Benchmark for Cs3AlF6 (Fm-3m)

Volume. Calculations give 19.84 Å³/atom with DFT (r2SCAN), 20.94 Å³/atom with SevenNet-0 (machine-learned potential), 19.79 Å³/atom with PET-MAD-S 1.6 (machine-learned potential), 20.35 Å³/atom with SevenNet-l3i5+D3(BJ) (machine-learned potential), 20.91 Å³/atom with DFT (PBE), 19.33 Å³/atom with SCAN+rVV10, 19.53 Å³/atom with WC, 20.3 Å³/atom with hybrid DFT (HSE06), 20.3 Å³/atom with PBE0 and 19.56 Å³/atom with DFT (PBEsol). Measurements give 20.26 Å³/atom (diffraction).

Lattice constant a. Calculations give 9.33 Å with hybrid DFT (HSE06) and 9.422 Å with DFT (PBE). Experiment gives 9.323 Å (diffraction).